Computed values

compound & space group & system & functional & remark & result & observed \\
\hline
Cs$_{2}$KMoBrF$_{5}$ & I4mm & +3% equibiaxial strain in (001), other strain components zero & GAM & - & net magnetization 0.3 μB/atom & - \\
VTa2B2 & P4/mbm & - & PET-OMAD-S (machine-learned potential) & - & formation energy -0.8 eV atom⁻¹ & - \\
Ti$_{2}$VMoN$_{4}$ & P$\bar{6}$m2 & - & HSE & - & calculated E$_{g}$ 0.0 eV & - \\
TaRuCo & P6$_{3}$/mmc & uniaxial [0001] strain of +3% & LDA & - & cell volume per atom 13 Å^3/atom & - \\
Na$_{2}$CaGeCl$_{6}$ & R3 & (0001) in-plane biaxial strain of -1.5% & r²SCAN & without LO-TO splitting & highest Γ-point phonon frequency 244 cm-1 & - \\
BaSrPb$_{4}$As$_{4}$ & P2/m & - & r2SCAN+rVV10 & - & D$_{calc}$ 7.297 g/cm3; ⟨d$_{NN}$⟩ 2.930 Å; lattice constant a 7.500 Å; unit-cell edge length b 4.339 Å; c-axis length 9.784 Å; lattice angle β of the conventional cell 104.7 deg & - \\
BaHfBi$_{2}$ & R$\bar{3}$m & +2% equibiaxial strain in (0001), other strain components zero & r²SCAN & - & average DOS within approximately ±0.2 eV of the Fermi level 0.176 states/eV per atom; Fermi velocity averaged over the Fermi surface 5.097 10⁵ m/s; strain energy 8.489 meV atom⁻¹; ⟨σ$_{∥}$⟩ (tension positive) 1.928 GPa & - \\
Ti$_{3}$Ru & Immm & - & r²SCAN & - & calculated E$_{g}$ 0.0 eV & - \\
WC-type MoN & P$\bar{6}$m2 & - & HSE & - & cell volume per atom 10 Å^3/atom & MoN (P63mc): volume = 10.01 Å³/atom (diffraction) \\
HfPdAgZn & F$\bar{4}$3m & - & rMS-RPBEl & - & average DOS within approximately ±0.2 eV of the Fermi level 0.589 states/eV per atom; Fermi velocity averaged over the Fermi surface 4.901 10⁵ m/s & - \\
Rb$_{2}$TaSCl$_{5}$ & I4mm & - & PET-OMAD-S (machine-learned potential) & - & cell volume per atom 28 Å^3/atom & - \\
Hg$_{8}$S$_{3}$Se$_{5}$ & R3m & - & GGA-PBEsol & metallic, and in good metals electrons carry most of the heat; the lattice part leaves out scattering by electrons, so may be too high & minimum optical phonon frequency ω$_{min}$ at the Γ point (imaginary modes negative) 12.78 cm-1; orientation-averaged phonon thermal conductivity at 300 K 0.894 W m-1 K-1; lattice contribution to the thermal conductivity normal to the c axis at 300 K 0.834 W m-1 K-1; κ$_{L}$ along the c axis at 300 K 1.016 W m-1 K-1; average κ$_{L}$ at 300 K (isotopically pure) 0.897 W m-1 K-1 & - \\
Ba2LuAuO6 & Fm-3m & - & HLE16 & - & calculated direct band gap 1.121 eV & - \\
InGa$_{6}$P$_{5}$As$_{2}$ & R3m & - & GFN1-xTB (tight binding) & - & cell volume per atom 23 Å^3/atom & - \\
CuPt-ordered InAlP2 & R3m & - & r²SCAN & - & calculated E$_{g}$ 1.7 eV & Al0.5In0.5P (alloy, F-43m): smallest direct gap = 2.61 eV (film, 6e+17 carriers per cm³, p-type cladding layer in laser structure, photoreflectance) \\
B2 LaZn & - & - & GGA-PBEsol & - & average DOS within approximately ±0.2 eV of the Fermi level 1.014 states/eV per atom; Fermi velocity averaged over the Fermi surface 4.252 10⁵ m/s & - \\